Experiment gives MgZnO2 (alloy, P63mc) a band gap of 4.5 eV (film). When MgZnO2 (space group Pmc2_1) is calculated with HSE06@PBE, the theoretical lowest direct band-gap energy E_dir is 3.862 eV.